Relaxed structures from a DFT study of Ce on Ti's site in PbTiO3 (P4mm)

They can include metastable forms and reference structures, such as a clean host or a free molecule. Learned potentials proposed many of the starting structures, and made any amorphous part.

A periodic cell (CeO36Pb12Ti11), relaxed in r2SCAN:
60
Lattice="7.6846 -3.8423 4.4826 3.8423 7.6846 -4.4826 -3.8423 7.6846 4.4826" pbc="T T T"
O 3.829 5.729 -2.824
Ti 5.757 5.706 -2.378
O 1.934 5.829 -0.606
O 5.745 5.753 -0.608
O 1.908 9.595 -0.598
O 1.939 1.934 -0.53
Pb 3.898 3.908 0.049
Pb 7.693 3.831 0.052
Pb -0.028 7.706 0.105
Pb 3.837 7.697 0.14
Pb 7.672 7.691 0.144
Pb -0.035 11.505 0.082
Pb 3.846 11.513 0.142
O 1.917 -0.155 1.552
O -0.159 1.918 1.562
O 4.002 1.921 1.576
O 7.711 1.907 1.65
O 9.572 3.832 1.647
O 1.921 4.005 1.569
O 5.793 -0.008 1.678
O 5.792 3.857 1.675
O -0.007 5.796 1.691
O 3.851 5.793 1.687
O 7.655 5.77 1.661
O 1.915 7.709 1.674
O 5.769 7.659 1.738
O -0.012 9.601 1.713
O 3.817 9.605 1.725
O 1.909 11.498 1.662
Ti 5.834 1.927 2.116
Ti 9.618 1.929 2.123
Ti 1.918 5.823 2.136
Ti 9.538 5.755 2.118
Ti 5.764 9.601 2.074
Ce 1.918 1.922 2.2
Ti 5.751 5.75 2.156
Ti 1.913 9.607 2.152
O 5.709 -1.892 3.906
O 5.804 1.925 3.89
O -1.895 5.694 3.916
O 5.771 5.74 3.922
O 1.923 5.774 3.905
O 1.957 9.617 3.905
O 5.781 9.607 3.87
O 1.924 1.924 4.307
Pb 7.613 0.073 4.53
Pb 0.061 7.625 4.534
Pb 7.596 11.451 4.499
Pb 3.88 7.674 4.581
Pb 3.857 3.852 4.668
O 5.738 0.012 6.152
O 3.87 1.929 6.221
O 5.757 3.849 6.214
O 1.93 3.866 6.23
O 0.009 5.731 6.155
O 3.853 5.757 6.202
O 5.753 7.674 6.19
Ti 5.773 1.91 6.645
Ti 1.916 5.78 6.633
Ti 5.765 5.768 6.676

A periodic cell (CeO36Pb12Ti11, charge +2), relaxed in r2SCAN with forces of up to 0.23 eV/Å left:
60
Lattice="7.6846 -3.8423 4.4826 3.8423 7.6846 -4.4826 -3.8423 7.6846 4.4826" pbc="T T T"
O 3.862 5.778 -2.815
Ti 5.826 5.789 -2.479
O 6.084 6.108 -0.724
O 1.986 2.044 -0.556
O 1.959 5.819 -0.606
O 1.896 9.557 -0.576
Pb 3.849 3.888 -0.023
Pb 7.622 3.834 0.064
Pb 3.879 7.64 0.116
Pb 0 7.717 0.141
Pb -0.022 11.512 0.105
Pb 3.849 11.54 0.092
Pb 7.644 7.632 0.353
O 1.934 -0.117 1.335
O 3.986 1.938 1.409
O 5.754 -0.002 1.54
O -0.197 1.954 1.525
O 1.982 3.987 1.535
O 9.542 3.841 1.628
O 3.878 9.547 1.634
O 7.668 1.887 1.739
O -0.026 5.729 1.679
O 3.884 5.814 1.674
O 7.631 5.773 1.678
O 1.907 7.689 1.653
O 0.013 9.603 1.696
O 1.996 11.533 1.669
O 5.783 3.842 1.75
O 5.835 7.636 1.815
Ce 1.923 1.903 2.097
Ti 5.764 1.886 2.104
Ti 9.599 1.925 2.128
Ti 9.534 5.707 2.148
Ti 1.934 5.803 2.107
Ti 1.958 9.616 2.089
Ti 5.75 9.611 2.164
Ti 5.716 5.705 2.258
O 5.358 -1.563 3.834
O 2.024 9.617 3.839
O 5.492 1.663 3.863
O -1.858 5.61 3.939
O 1.956 5.738 3.867
O 5.715 9.614 3.937
O 5.73 5.71 4.02
O 2.392 1.482 4.205
Pb 0.102 7.679 4.346
Pb 7.562 0.075 4.479
Pb 7.566 11.431 4.487
Pb 3.873 7.697 4.558
Pb 3.849 3.835 4.707
O 0.026 5.749 5.945
O 5.627 -0.001 6.116
O 1.899 3.854 6.248
O 5.768 7.695 6.176
O 3.858 1.932 6.336
O 5.753 3.839 6.271
O 3.809 5.769 6.299
Ti 1.853 5.846 6.571
Ti 5.779 1.922 6.677
Ti 5.746 5.801 6.652

A periodic cell (CeO36Pb12Ti11, charge -2), relaxed in r2SCAN with forces of up to 0.16 eV/Å left:
60
Lattice="7.6846 -3.8423 4.4826 3.8423 7.6846 -4.4826 -3.8423 7.6846 4.4826" pbc="T T T"
O 3.837 5.737 -2.861
Ti 5.758 5.717 -2.41
O 1.95 1.949 -0.575
O 1.941 5.847 -0.635
O 5.755 5.787 -0.632
O 1.927 9.581 -0.616
Pb 7.69 3.827 0.035
Pb 3.877 3.886 0.032
Pb -0.025 7.69 0.091
Pb 3.833 7.676 0.147
Pb -0.036 11.518 0.061
Pb 3.844 11.518 0.147
Pb 7.673 7.678 0.153
O 1.92 -0.154 1.483
O -0.166 1.923 1.495
O 3.997 1.921 1.52
O 1.924 4.004 1.502
O 5.791 0.001 1.645
O 7.711 1.913 1.629
O 9.581 3.841 1.606
O 5.786 3.851 1.646
O 1.913 11.501 1.649
O -0.001 5.782 1.663
O 3.85 5.782 1.666
O 7.652 5.761 1.654
O 1.915 7.7 1.66
O -0.008 9.599 1.676
O 3.81 9.6 1.732
O 5.768 7.644 1.759
Ti 5.822 1.932 2.087
Ti 9.618 1.934 2.084
Ti 1.919 5.808 2.116
Ti 9.545 5.754 2.092
Ti 1.913 9.604 2.137
Ti 5.759 9.596 2.069
Ce 1.907 1.918 2.244
Ti 5.752 5.743 2.154
O 5.686 -1.871 3.898
O 5.78 1.937 3.871
O -1.885 5.664 3.916
O 1.931 5.741 3.894
O 5.766 5.717 3.933
O 1.96 9.608 3.904
O 5.767 9.597 3.893
O 1.937 1.922 4.394
Pb 7.634 0.042 4.515
Pb 0.044 7.653 4.52
Pb 7.618 11.471 4.481
Pb 3.876 7.682 4.562
Pb 3.852 3.846 4.676
O 5.74 0.008 6.128
O 0.012 5.739 6.125
O 3.879 1.924 6.244
O 5.761 3.838 6.197
O 3.85 5.761 6.183
O 5.759 7.683 6.154
O 1.929 3.875 6.25
Ti 5.78 1.902 6.636
Ti 1.914 5.783 6.616
Ti 5.773 5.768 6.626

A periodic cell (CeO36Pb12Ti11, charge -1, atomic moments summing to 0.9 μB), relaxed in r2SCAN with forces of up to 0.17 eV/Å left:
60
Lattice="7.6846 -3.8423 4.4826 3.8423 7.6846 -4.4826 -3.8423 7.6846 4.4826" pbc="T T T"
O 3.826 5.72 -2.84
Ti 5.753 5.711 -2.39
O 1.944 1.94 -0.562
O 1.936 5.845 -0.627
O 5.747 5.772 -0.619
O 1.916 9.583 -0.606
Pb 7.688 3.826 0.04
Pb 3.871 3.883 0.051
Pb -0.03 7.688 0.097
Pb 3.843 7.683 0.145
Pb -0.038 11.512 0.07
Pb 3.852 11.503 0.145
Pb 7.657 7.69 0.15
O 1.917 -0.183 1.505
O -0.193 1.918 1.509
O 4.02 1.914 1.531
O 1.926 4.026 1.519
O 7.708 1.903 1.636
O 9.565 3.83 1.627
O 5.793 -0.013 1.665
O 5.793 3.851 1.667
O -0.007 5.791 1.684
O 3.855 5.793 1.685
O 7.649 5.767 1.66
O 1.915 7.699 1.667
O -0.013 9.594 1.692
O 1.911 11.491 1.654
O 5.77 7.644 1.781
O 3.808 9.596 1.753
Ti 5.823 1.925 2.106
Ti 9.616 1.928 2.102
Ti 1.918 5.808 2.135
Ti 9.539 5.751 2.108
Ti 1.909 9.599 2.147
Ti 5.758 9.593 2.086
Ti 5.749 5.737 2.17
Ce 1.908 1.917 2.269
O 5.688 -1.881 3.905
O 5.787 1.927 3.884
O -1.884 5.659 3.925
O 1.926 5.746 3.906
O 5.766 5.718 3.938
O 1.953 9.606 3.903
O 5.764 9.6 3.898
O 1.933 1.916 4.43
Pb 7.635 0.042 4.532
Pb 0.04 7.644 4.539
Pb 7.61 11.465 4.503
Pb 3.874 7.669 4.574
Pb 3.839 3.828 4.676
O 5.731 0.011 6.145
O 0.01 5.717 6.144
O 5.755 3.838 6.212
O 3.847 5.748 6.198
O 5.75 7.673 6.171
O 3.877 1.924 6.263
O 1.931 3.869 6.266
Ti 1.908 5.778 6.631
Ti 5.765 5.763 6.649
Ti 5.779 1.899 6.655

A periodic cell (CeO69Pb23Ti22), relaxed in r2SCAN with forces of up to 0.24 eV/Å left:
115
Lattice="-11.5269 3.8423 0 0 -11.5269 4.4826 -3.8423 7.6846 8.9651" pbc="T T T"
Pb -0.064 -0.059 0.052
O -9.605 -0.03 1.638
O -9.604 3.684 1.562
O -3.848 -1.942 1.668
O -5.754 -0.01 1.67
O -1.951 -0.022 1.672
O -11.543 1.883 1.678
O -7.671 1.884 1.672
O -3.87 1.906 1.657
Ti -9.608 -1.93 2.116
Ti -5.759 -1.918 2.116
Ti -1.924 -1.925 2.131
Ti -9.607 1.851 2.118
Ti -5.777 1.921 2.135
Ti -1.993 1.916 2.124
O -9.599 -5.76 3.933
O -5.711 -5.756 3.867
O -1.922 -5.76 3.882
O -9.603 -1.872 3.868
O -5.765 -1.922 3.88
O -1.924 -1.92 3.894
O -9.606 1.903 3.882
O -5.767 1.915 3.898
O -1.94 1.909 3.889
O -9.607 5.76 4.321
Pb -7.625 -7.735 4.538
Pb -11.587 -3.777 4.534
Pb -7.624 -3.781 4.541
Pb -3.843 -7.675 4.569
Pb -3.828 -3.825 4.577
Pb -11.539 0.022 4.572
Pb -7.674 0.013 4.578
Pb -3.841 0 4.583
Pb -3.845 3.835 4.58
Pb -11.554 3.825 4.652
Pb -7.668 3.819 4.653
O -11.685 -5.765 6.049
O -7.522 -5.755 6.056
O -3.815 -5.743 6.146
O -9.605 -3.681 6.051
O -9.609 0.026 6.145
O -5.73 -7.693 6.17
O -1.952 -7.668 6.168
O -5.731 -3.818 6.169
O -1.93 -3.831 6.171
O -11.538 -1.884 6.162
O -7.667 -1.882 6.171
O -3.838 -1.9 6.169
O -5.75 0.007 6.169
O -11.533 1.924 6.179
O -7.682 1.919 6.183
O -3.846 1.923 6.171
O -13.451 3.841 6.173
O -9.603 3.811 6.223
O -5.758 3.836 6.174
O -11.559 5.762 6.225
O -7.654 5.761 6.223
O -13.452 7.675 6.159
Ti -5.691 -5.753 6.622
Ti -1.907 -5.756 6.628
Ti -9.603 -1.856 6.622
Ti -5.757 -1.914 6.633
Ti -1.933 -1.926 6.636
Ti -9.611 1.918 6.645
Ti -5.756 1.908 6.634
Ti -13.466 5.756 6.643
Ti -9.608 5.761 6.563
Ti -5.75 5.758 6.629
Ce -9.603 -5.762 6.706
O -5.743 -5.761 8.387
O -13.448 -1.919 8.389
O -9.607 -1.911 8.385
O -5.756 -1.922 8.395
O -13.459 1.913 8.392
O -9.615 1.899 8.404
O -5.757 1.906 8.39
O -13.472 5.748 8.402
O -9.606 5.758 8.352
O -5.743 5.759 8.39
O -13.454 9.557 8.358
Pb -11.505 7.653 9.037
Pb -7.713 7.661 9.046
Pb -11.548 -3.834 9.131
Pb -7.665 -3.83 9.134
Pb -3.835 -3.837 9.079
Pb -11.537 0.006 9.08
Pb -7.684 -0.001 9.062
Pb -3.839 -0.013 9.082
Pb -11.524 3.843 9.066
Pb -3.857 3.824 9.055
Pb -7.7 3.853 9.053
O -3.84 -5.767 10.646
O -7.688 -1.92 10.638
O -9.607 0 10.647
O -5.769 0 10.649
O -7.684 1.916 10.623
O -3.85 1.914 10.646
O -9.609 3.842 10.633
O -5.779 3.835 10.64
O -11.523 5.756 10.635
O -9.605 -3.816 10.703
O -5.758 -3.844 10.656
O -11.528 -1.922 10.651
O -3.838 -1.922 10.674
O -13.449 0.002 10.672
O -11.531 1.918 10.665
O -13.449 3.831 10.663
Ti -13.453 -1.925 11.094
Ti -9.604 -1.909 11.106
Ti -5.764 -1.914 11.096
Ti -13.444 1.92 11.141
Ti -9.598 1.924 11.08
Ti -5.771 1.929 11.085
O -5.812 -1.916 12.845
O -9.609 -1.902 12.868

A periodic cell (CeO69Pb23Ti22, charge +2), relaxed in r2SCAN with forces of up to 0.10 eV/Å left:
115
Lattice="-11.5269 3.8423 0 0 -11.5269 4.4826 -3.8423 7.6846 8.9651" pbc="T T T"
Pb -0.117 -0.038 0.047
O -9.596 3.697 1.416
O -7.694 1.919 1.513
O -3.868 -1.928 1.69
O -9.599 0.008 1.72
O -1.985 -0.005 1.702
O -3.923 1.947 1.738
O -5.802 0.03 1.754
O -11.527 1.93 1.781
Ti -5.778 -1.896 2.135
Ti -9.571 1.92 2.097
Ti -5.87 1.985 2.088
Ti -9.618 -1.907 2.162
Ti -1.931 -1.906 2.161
Ti -2.029 1.918 2.172
O -5.689 -5.735 3.843
O -9.656 -5.727 3.928
O -1.918 -5.729 3.899
O -9.621 -1.874 3.913
O -5.771 -1.936 3.9
O -1.98 -1.883 3.93
O -1.958 1.895 3.932
O -9.301 2.203 3.853
O -6.137 2.259 3.854
O -9.12 5.247 4.198
Pb -7.632 -7.724 4.367
Pb -3.844 -7.68 4.538
Pb -11.614 -3.781 4.549
Pb -7.642 -3.747 4.5
Pb -3.895 3.829 4.55
Pb -3.872 -3.856 4.589
Pb -3.835 -0.059 4.597
Pb -11.598 -0.026 4.612
Pb -7.699 0.025 4.585
Pb -11.549 3.789 4.645
Pb -7.691 3.767 4.855
O -7.554 -5.768 5.906
O -5.784 -7.693 6.004
O -11.7 -5.778 6.102
O -9.615 -3.685 6.094
O -9.61 0.051 6.148
O -5.856 3.826 6.149
O -13.418 7.653 6.095
O -1.955 -7.668 6.183
O -3.86 -5.768 6.217
O -5.777 -3.846 6.234
O -1.947 -3.838 6.181
O -11.559 -1.866 6.162
O -7.682 -1.87 6.186
O -3.872 -1.901 6.169
O -5.777 0.022 6.189
O -11.543 1.948 6.207
O -7.699 1.947 6.197
O -3.873 1.968 6.172
O -13.49 3.832 6.154
O -11.518 5.71 6.157
O -9.565 3.79 6.334
O -7.659 5.739 6.329
Ce -9.598 -5.789 6.599
Ti -5.769 -5.81 6.583
Ti -9.615 -1.851 6.633
Ti -1.972 -1.941 6.64
Ti -13.458 5.749 6.59
Ti -9.614 5.751 6.649
Ti -1.94 -5.782 6.652
Ti -5.793 -1.944 6.656
Ti -9.659 1.898 6.73
Ti -5.734 1.872 6.684
Ti -5.759 5.771 6.679
O -6.033 -6.039 8.335
O -13.466 5.772 8.347
O -13.503 9.494 8.326
O -13.426 -1.966 8.415
O -9.627 -1.897 8.393
O -5.769 -1.939 8.413
O -13.522 1.889 8.396
O -5.734 1.901 8.434
O -9.655 5.808 8.413
O -5.705 5.762 8.438
O -9.644 1.849 8.484
Pb -11.55 7.645 9.016
Pb -7.646 -3.889 9.112
Pb -11.59 -3.81 9.1
Pb -3.821 -3.812 9.09
Pb -11.545 -0.005 9.094
Pb -7.686 -0.016 9.075
Pb -3.84 0.006 9.088
Pb -3.837 3.848 9.098
Pb -11.553 3.855 9.095
Pb -7.697 3.875 9.09
Pb -7.747 7.698 9.095
O -3.877 -5.843 10.625
O -9.604 -3.89 10.607
O -5.764 -3.881 10.64
O -11.538 -1.967 10.622
O -7.687 -1.961 10.611
O -3.857 -1.949 10.649
O -7.679 1.921 10.626
O -9.631 3.851 10.628
O -13.489 -0.021 10.679
O -9.614 -0.027 10.67
O -5.77 -0.004 10.682
O -11.558 1.902 10.691
O -3.847 1.927 10.671
O -13.472 3.839 10.674
O -5.78 3.856 10.675
O -11.548 5.751 10.661
Ti -13.487 -1.951 11.066
Ti -9.598 -1.948 11.056
Ti -5.778 -1.911 11.087
Ti -13.466 1.933 11.134
Ti -9.597 1.931 11.055
Ti -5.772 1.944 11.092
O -9.595 -1.964 12.817
O -5.824 -1.931 12.838

A periodic cell (CeO69Pb23Ti22, charge -1, atomic moments summing to 0.9 μB), relaxed in r2SCAN:
115
Lattice="-11.5269 3.8423 0 0 -11.5269 4.4826 -3.8423 7.6846 8.9651" pbc="T T T"
Pb -0.04 -0.031 0.07
O -9.603 3.66 1.528
O -9.602 -0.021 1.627
O -3.844 -1.944 1.669
O -5.748 -0.006 1.67
O -1.954 -0.024 1.683
O -11.544 1.877 1.692
O -7.663 1.882 1.681
O -3.865 1.905 1.662
Ti -9.608 -1.916 2.101
Ti -5.756 -1.912 2.106
Ti -1.918 -1.919 2.136
Ti -9.603 1.862 2.123
Ti -5.773 1.93 2.138
Ti -1.984 1.919 2.129
O -5.693 -5.753 3.849
O -9.597 -5.754 3.907
O -1.931 -5.749 3.88
O -5.759 -1.91 3.871
O -1.922 -1.914 3.901
O -9.601 -1.845 3.852
O -9.601 1.922 3.892
O -5.767 1.921 3.903
O -1.92 1.911 3.898
Pb -11.566 -3.795 4.546
Pb -7.639 -3.794 4.544
O -9.605 5.758 4.456
Pb -7.643 -7.709 4.552
Pb -3.84 -7.671 4.573
Pb -3.835 -3.825 4.575
Pb -11.536 0.019 4.576
Pb -7.676 0.01 4.575
Pb -3.84 -0.001 4.582
Pb -3.847 3.833 4.578
Pb -11.54 3.837 4.673
Pb -7.684 3.831 4.676
O -11.713 -5.756 6.011
O -7.493 -5.75 6.012
O -9.603 -3.65 6.003
O -3.819 -5.733 6.146
O -9.61 0.026 6.143
O -5.723 -7.692 6.181
O -1.959 -7.659 6.177
O -5.726 -3.808 6.172
O -1.935 -3.827 6.172
O -11.545 -1.874 6.165
O -7.662 -1.871 6.173
O -3.838 -1.892 6.169
O -5.746 0.009 6.166
O -11.534 1.923 6.188
O -7.682 1.916 6.191
O -3.846 1.926 6.167
O -13.452 3.844 6.182
O -5.755 3.836 6.179
O -13.454 7.676 6.153
O -9.604 3.8 6.273
O -11.57 5.765 6.275
O -7.642 5.762 6.27
Ti -1.909 -5.757 6.632
Ti -5.7 -5.749 6.624
Ti -9.603 -1.863 6.618
Ti -5.761 -1.915 6.636
Ti -1.937 -1.928 6.638
Ti -5.757 1.906 6.633
Ti -9.609 5.764 6.571
Ti -5.748 5.757 6.643
Ti -9.611 1.911 6.661
Ti -13.471 5.759 6.654
Ce -9.605 -5.758 6.778
O -13.458 9.546 8.349
O -5.763 -5.758 8.392
O -13.446 -1.92 8.396
O -9.608 -1.931 8.383
O -5.759 -1.924 8.399
O -13.464 1.907 8.396
O -9.616 1.879 8.421
O -5.751 1.901 8.389
O -13.489 5.755 8.415
O -9.603 5.761 8.384
O -5.73 5.754 8.405
Pb -7.703 3.871 9.046
Pb -11.491 7.66 9.034
Pb -7.713 7.661 9.047
Pb -11.534 -3.847 9.15
Pb -3.843 -3.84 9.076
Pb -11.535 0.002 9.078
Pb -7.682 -0.006 9.058
Pb -3.841 -0.009 9.081
Pb -3.854 3.838 9.058
Pb -11.512 3.858 9.059
Pb -7.683 -3.849 9.152
O -3.84 -5.767 10.639
O -7.689 -1.919 10.633
O -9.606 -0.001 10.64
O -5.769 0.002 10.644
O -7.681 1.915 10.606
O -3.852 1.917 10.645
O -9.609 3.843 10.623
O -5.782 3.836 10.641
O -11.522 5.76 10.626
O -9.603 -3.803 10.749
O -5.757 -3.845 10.659
O -11.526 -1.92 10.653
O -3.841 -1.921 10.667
O -13.451 0.001 10.663
O -11.529 1.918 10.654
O -13.447 3.838 10.654
Ti -13.455 -1.925 11.088
Ti -9.603 -1.902 11.12
Ti -5.767 -1.911 11.091
Ti -13.442 1.925 11.117
Ti -9.592 1.927 11.063
Ti -5.771 1.934 11.082
O -5.826 -1.91 12.838
O -9.599 -1.887 12.882

A periodic cell (CeO36Pb12Ti11, charge +2), relaxed in r2SCAN with forces of up to 0.23 eV/Å left:
60
Lattice="7.6846 -3.8423 4.4826 3.8423 7.6846 -4.4826 -3.8423 7.6846 4.4826" pbc="T T T"
O 3.807 5.671 -2.794
Ti 5.77 5.692 -2.321
O 5.711 5.74 -0.56
O 1.516 9.939 -0.627
O 1.575 13.061 -0.566
O 1.912 5.815 -0.52
O 1.913 1.946 -0.444
Pb 7.681 3.837 0.075
Pb -0.044 3.899 0.069
Pb 3.87 3.891 0.112
Pb 3.801 7.632 0.186
Pb -0.065 7.7 0.167
Pb 3.834 11.497 0.173
Pb -0.059 11.487 0.296
O 7.661 5.785 1.476
O 5.789 7.655 1.546
O 1.88 -0.204 1.55
O 3.999 1.913 1.644
O 7.744 1.868 1.642
O 5.779 -0.024 1.711
O -0.199 1.943 1.698
O 9.559 3.832 1.731
O 5.841 3.88 1.723
O 1.946 4 1.654
O 1.881 7.712 1.723
O -0.021 9.641 1.736
O 1.848 11.475 1.703
O -0.04 5.758 1.83
O 3.87 5.838 1.765
O 3.831 9.603 1.819
Ti 5.825 9.546 2.003
Ti 5.855 1.931 2.129
Ti 5.808 5.811 2.099
Ti 9.471 5.817 2.09
Ce 1.888 1.892 2.226
Ti 9.594 1.947 2.213
Ti 1.887 5.802 2.217
Ti 1.932 9.58 2.238
Ti -1.939 9.574 2.285
O 6.158 9.216 3.808
O 5.746 -1.889 3.932
O 5.863 1.935 3.895
O 6.099 6.048 3.861
O 1.915 5.741 3.986
O 1.922 9.582 3.987
O 1.914 2.04 4.342
Pb 3.894 0.009 4.467
Pb 7.597 11.415 4.534
Pb 0.113 7.649 4.603
Pb 3.931 7.649 4.599
Pb 3.845 3.845 4.665
O 5.701 0.015 6.042
O 3.898 1.923 6.058
O -0.001 5.678 6.209
O 3.881 5.775 6.221
O 5.797 7.662 6.203
O 1.995 3.826 6.338
O 5.758 3.835 6.325
Ti 5.718 1.844 6.654
Ti 1.939 5.76 6.665

A periodic cell (CeO69Pb23Ti22, charge +2), relaxed in r2SCAN:
115
Lattice="-11.5269 3.8423 0 0 -11.5269 4.4826 -3.8423 7.6846 8.9651" pbc="T T T"
Pb -0.066 -0.034 0.111
O -3.869 1.925 1.452
O -9.61 3.681 1.591
O -3.847 -1.957 1.687
O -9.586 -0.016 1.667
O -5.721 0.012 1.728
O -11.54 1.888 1.713
O -1.976 0.009 1.756
O -7.632 1.917 1.768
Ti -2.062 1.977 2.042
Ti -9.581 -1.922 2.134
Ti -5.752 -1.904 2.142
Ti -5.716 1.98 2.07
Ti -1.916 -1.909 2.155
Ti -9.593 1.855 2.161
O -5.437 2.233 3.831
O -2.307 2.273 3.813
O -9.588 -5.785 3.933
O -5.758 -5.742 3.863
O -1.872 -5.728 3.872
O -5.771 -1.934 3.906
O -1.908 -1.945 3.921
O -9.545 -1.837 3.891
O -9.642 1.919 3.93
O -9.594 5.727 4.337
Pb -3.834 -7.682 4.362
Pb -7.654 -7.731 4.522
Pb -11.541 -3.799 4.507
Pb -3.817 -3.801 4.537
Pb -7.594 -3.806 4.57
Pb -11.547 -0.011 4.587
Pb -7.695 -0.046 4.611
Pb -3.842 0.006 4.59
Pb -7.632 3.8 4.646
Pb -11.514 3.753 4.663
Pb -3.841 3.817 4.758
O -3.805 -5.776 5.949
O -5.685 -7.706 5.979
O -1.971 -7.672 5.966
O -11.706 -5.733 6.136
O -9.571 -3.69 6.053
O -13.51 7.661 6.135
O -7.483 -5.806 6.152
O -1.954 -3.868 6.227
O -11.549 -1.921 6.237
O -7.641 -1.879 6.174
O -3.835 -1.9 6.175
O -9.583 0.011 6.161
O -5.721 0.017 6.186
O -11.537 1.91 6.177
O -7.658 1.947 6.208
O -3.842 1.957 6.172
O -9.64 3.797 6.232
O -5.69 3.818 6.169
O -13.458 3.851 6.169
O -7.624 5.701 6.23
O -11.577 5.797 6.216
O -5.696 -3.863 6.253
Ti -9.612 5.746 6.548
Ti -5.611 -5.84 6.551
Ti -1.956 -5.83 6.552
Ti -1.944 -1.96 6.641
Ti -9.602 -1.879 6.642
Ce -9.593 -5.771 6.741
Ti -5.74 -1.952 6.66
Ti -9.608 1.907 6.652
Ti -5.765 1.87 6.693
Ti -13.441 5.723 6.683
Ti -5.758 5.761 6.671
O -5.375 -6.155 8.32
O -2.226 -6.094 8.308
O -9.614 5.764 8.341
O -9.558 -1.963 8.405
O -5.745 -1.93 8.419
O -13.455 1.9 8.394
O -9.645 1.864 8.411
O -5.748 1.882 8.445
O -13.446 5.735 8.435
O -5.737 5.776 8.428
O -13.423 9.559 8.384
Pb -7.725 7.62 9.017
Pb -11.582 -3.857 9.098
Pb -3.814 -3.868 9.059
Pb -7.694 -3.816 9.145
Pb -11.506 0.036 9.082
Pb -7.665 -0.014 9.084
Pb -3.816 -0.025 9.099
Pb -3.836 3.841 9.089
Pb -11.506 3.853 9.067
Pb -7.7 3.858 9.081
Pb -11.481 7.665 9.07
O -3.83 -5.835 10.639
O -5.725 -3.894 10.629
O -11.553 -1.985 10.606
O -7.673 -1.956 10.643
O -9.627 -0.024 10.636
O -11.536 1.879 10.635
O -9.618 3.838 10.637
O -5.775 3.84 10.643
O -11.504 5.764 10.646
O -9.573 -3.839 10.667
O -3.814 -1.947 10.662
O -13.456 -0.032 10.659
O -5.747 -0.019 10.679
O -7.685 1.896 10.654
O -3.821 1.918 10.665
O -13.428 3.826 10.706
Ti -13.434 -1.916 11.125
Ti -9.616 -1.939 11.072
Ti -5.727 -1.934 11.082
Ti -13.434 1.92 11.138
Ti -9.599 1.93 11.076
Ti -5.744 1.941 11.075
O -5.744 -1.967 12.831
O -9.661 -1.947 12.83

A periodic cell (CeO36Pb12Ti11, charge -1, net moment 1 μB), relaxed in HSE06 with forces of up to 0.19 eV/Å left:
60
Lattice="7.6846 -3.8423 4.4826 3.8423 7.6846 -4.4826 -3.8423 7.6846 4.4826" pbc="T T T"
O 3.818 5.714 -2.851
Ti 5.753 5.72 -2.394
O 1.93 5.84 -0.681
O 5.75 5.791 -0.662
O 1.941 1.943 -0.607
O 1.938 9.578 -0.643
Pb 11.461 3.794 0.048
Pb 7.689 3.828 0.066
Pb -0.053 3.875 0.078
Pb 3.869 3.878 0.081
Pb -0.029 7.685 0.124
Pb -0.036 11.514 0.09
Pb 3.858 7.693 0.189
Pb 7.655 7.7 0.193
Pb 3.861 11.497 0.192
O 1.915 -0.192 1.491
O -0.198 1.918 1.499
O 4.029 1.92 1.516
O 1.925 4.04 1.502
O 7.694 1.899 1.625
O 9.559 3.826 1.614
O 5.795 -0.019 1.659
O 5.801 3.859 1.661
O -0.011 5.796 1.677
O 3.863 5.8 1.683
O 7.656 5.77 1.662
O 1.918 7.694 1.658
O -0.013 9.594 1.682
O 1.91 11.493 1.651
O 5.778 7.636 1.795
O 3.801 9.593 1.761
Ti 5.81 1.926 2.106
Ti 9.608 1.931 2.088
Ti 9.552 5.75 2.11
Ti 1.916 5.799 2.136
Ti 1.907 9.6 2.142
Ti 5.76 9.591 2.087
Ti 5.754 5.732 2.182
Ce 1.914 1.918 2.317
O 5.765 1.93 3.844
O 5.679 -1.866 3.878
O -1.87 5.657 3.896
O 1.924 5.72 3.866
O 5.767 5.704 3.91
O 1.942 9.605 3.856
O 5.757 9.59 3.871
O 1.939 1.916 4.487
Pb 0.035 7.652 4.571
Pb 3.869 7.672 4.596
Pb 3.833 3.819 4.725
O 5.727 0.018 6.145
O 0.015 5.713 6.139
O 5.758 3.837 6.211
O 3.844 5.745 6.198
O 5.745 7.667 6.154
O 3.884 1.93 6.286
O 1.929 3.875 6.283
Ti 1.904 5.785 6.646
Ti 5.765 5.763 6.641
Ti 5.783 1.896 6.665

A periodic cell (CeO36Pb12Ti11, charge +2), relaxed in DD-RSH-CAM with forces of up to 0.22 eV/Å left:
60
Lattice="7.6846 -3.8423 4.4826 3.8423 7.6846 -4.4826 -3.8423 7.6846 4.4826" pbc="T T T"
O 3.847 5.762 -2.803
Ti 5.819 5.779 -2.447
O 6.058 6.025 -0.743
O 1.962 2.008 -0.559
O 1.931 5.807 -0.631
O 1.865 9.578 -0.623
Pb 3.87 3.893 0.036
Pb 11.431 3.707 0.077
Pb 7.625 3.822 0.11
Pb 3.875 7.649 0.17
Pb -0.018 7.745 0.162
Pb -0.03 11.498 0.158
Pb 3.84 11.562 0.161
Pb 7.631 7.599 0.392
O 1.927 -0.136 1.391
O 4.006 1.942 1.413
O 5.756 -0.011 1.547
O -0.185 1.969 1.605
O 1.999 3.983 1.564
O 7.635 5.797 1.631
O 1.905 7.692 1.616
O 3.894 9.546 1.638
O 1.994 11.524 1.646
O 7.675 1.888 1.703
O 9.54 3.841 1.658
O 5.79 3.861 1.719
O -0.05 5.731 1.672
O 3.881 5.839 1.66
O 0 9.606 1.71
O 5.854 7.653 1.78
Ce 1.963 1.887 2.071
Ti 5.78 1.901 2.102
Ti 9.55 5.699 2.148
Ti 1.915 5.8 2.087
Ti 1.958 9.609 2.081
Ti 9.588 1.919 2.15
Ti 5.709 5.714 2.223
Ti 5.763 9.621 2.197
O 5.324 -1.52 3.807
O 5.604 1.727 3.808
O 1.927 5.779 3.8
O 2.02 9.597 3.781
O -1.874 5.638 3.874
O 5.725 5.712 3.937
O 5.73 9.615 3.912
O 2.558 1.326 4.051
Pb 0.12 7.661 4.386
Pb 7.537 0.105 4.524
Pb 3.866 7.678 4.608
Pb 3.852 3.867 4.773
O 0.025 5.745 5.964
O 5.575 0.013 6.062
O 5.761 7.682 6.208
O 3.84 1.951 6.305
O 1.893 3.858 6.254
O 5.738 3.854 6.256
O 3.804 5.77 6.294
Ti 1.836 5.863 6.605
Ti 5.75 1.943 6.661
Ti 5.741 5.804 6.692
